Calculated properties

C16H8F6O6S2 (space group P-1), P = 0.5 GPa / HSE06+D3 (remark: doubtful) / directional harmonic mean hole mass ⟨1/mh*⟩⁻¹ 2.915 mₑ
Ga1 Ge2 Ru3 (space group P6/mmm) / MACE-MPA-0 (machine-learned potential) / wavenumber of the lowest-lying optical phonon at the Brillouin zone centre (negative if imaginary) -60.69 cm^-1
Al2 Mg3 Se6 (space group R3) / PET-OMAD-S (machine-learned potential) / elastic stiffness coefficient c44 14.67 GPa / Hill-averaged Poisson ratio 0.293 / polycrystalline longitudinal elastic wave velocity vl 3.861 km s⁻¹ / transverse wave speed cT in a polycrystalline solid 2.090 km s⁻¹ / elastic-constant Debye temperature TD 234.2 K
Al1 Ga3 S1 Se3 (space group P3m1) / PET-MAD-S 1.6+D3(BJ) (machine-learned potential) / Voigt–Reuss–Hill shear modulus 21.12 GPa / Hill-averaged Young's modulus 52.87 GPa / elastic stiffness coefficient c11 105.0 GPa / elastic stiffness coefficient c12 29.12 GPa / elastic stiffness coefficient c13 10.45 GPa / elastic stiffness coefficient c33 44.29 GPa
YbNiIn2 (space group Cmcm) / MACE-MPA-0 (machine-learned potential) / heat of formation -0.44 eV/atom
Mo2 Si1 Sn1 (space group R3m) / RPA@r2SCAN / heat of formation 0.20 eV/atom
S (space group C2/c) / SevenNet-0+D3(BJ) (machine-learned potential) / average volume per atom 26.2 Å3/atom [lab value: volume = 25.31 Å³/atom (163 K, diffraction)]
Al5 Pd2 Pt1 (space group I4/mmm) / HSE06 hybrid DFT / density of states N(E) averaged over approximately EF ± 0.2 eV 0.166 states/eV per atom / Voigt–Reuss–Hill shear modulus 54.29 GPa / Hill-averaged Young's modulus 145.1 GPa / elastic stiffness coefficient c11 221.5 GPa / elastic stiffness coefficient c12 114.8 GPa / elastic stiffness coefficient c13 129.3 GPa